Computed values

1. Al2TeSe, ultrathin sheet: LAK (remark: doubtful: it includes the strain energy of another functional's geometry) ΔEf -0.56 eV/atom
2. MnP [Pnma], (100) surface, 5.1 Å film: WC work function φ 4.92 eV
3. beta-molybdenum digermanide [I4/mmm], V_Ge⁰, Ge-rich environment, 27 atoms per supercell: AM05 (remark: doubtful: it includes the strain energy of another functional's geometry) formation energy 2.39 eV
4. HfZrN2 [P4/mmm]: optB88-vdW computed band-gap energy 0.00 eV
5. Ti3Ag [P63/mmc], (0001) surface, 4.8 Å film: LDA work function φ 4.43 eV
6. platinum, Pt_i⁰, supercell of 27 atoms: PBEsol electronic DOS in a window of about ±0.4 eV centered on the Fermi energy 1.365 states/eV per atom
7. Hf3ZrO8 [P1]: PBE atomic volume 11.8 Å³ per atom
8. Hf3Zr2TiN6 (100) surface [C2/m], 14.2-Å-thick slab: PBEsol average distance from each atom to its closest neighbor 2.162 Å, film thickness (nucleus to nucleus) 12.54 Å, minimum atomic pair distance r_min 2.037 Å
9. PtPdSi2 [P21/m], (010) surface, 7.1 Å film: r2SCAN electronic DOS in a window of about ±0.2 eV centered on the Fermi energy 0.343 states/eV per atom
10. TiGeO4 (010) surface [Cmmm], 9.8-Å-thick slab: vdW-DF2 EA 7.11 eV
11. In2AlN3, (100)-oriented slab, ~10 Å thick, indexed on the ordered crystal's axes: PBE EA 4.37 eV
12. Sr2SnTiO6 [P4mm]: LAK (remark: doubtful: it includes the strain energy of another functional's geometry) ΔEf -3.02 eV/atom
13. GaAl2PAs2 (11-20) surface [P3m1], 5.9-Å-thick slab: PET-OMat-S (machine-learned potential) surface energy σ 0.74 J m⁻²
14. LiIn2 (0001) surface [P-3m1], 7.2-Å-thick slab: PBE+D3(BJ) (remark: doubtful: the k-mesh, or the interpolation on it, may be too coarse) work function φ 4.11 eV
15. A-type scandia (0001) surface, 11.1-Å-thick slab: PBE EA 3.02 eV
16. Ru [Fm-3m], (111) surface, 10.9 Å film: revPBE work function φ 4.80 eV [experiment: Ru (P63/mmc): work function 4.52 eV (mean of literature values, surface cleanliness less certain)]
17. HfNbAlC [P-3m1], (10-10) surface, 13.9 Å film: r2SCAN (remark: doubtful: it includes the strain energy of another functional's geometry) surface energy σ 2.74 J m⁻²
18. arsenic selenide, Se_As⁰ (6-fold site) in a sheet, supercell of 30 atoms: PBE thickness between the outermost atoms 5.744 Å, average outward displacement of the defect's nearest neighbors 0.018 Å, maximum atomic displacement in the host lattice 0.095 Å
19. MgZn3O4 [Cm]: HSE06@PBE computed smallest valence-to-conduction band gap at the same k-point 2.995 eV [experiment: MgZn3O4 (alloy, P63mc): band gap 3.83 eV (film, optical absorption)]
20. YTaBr7Cl [P1]: HSE06@PBE computed band-gap energy 2.82 eV
21. MgAl [R-3m]: PET-MAD-S 1.6 (machine-learned potential) K0 54 GPa
22. BaCaNb2O6 [P4mm]: LDA electronic DOS in a window of about ±0.4 eV centered on the Fermi energy 0.255 states/eV per atom
23. TiCuAl2 [P4/mmm], (110) surface, 4.0 Å film: PBEsol surface energy σ 1.60 J m⁻²
24. HgPb2Sn (010) surface [Cm], 3.4-Å-thick slab: PBE computed band-gap energy 0.00 eV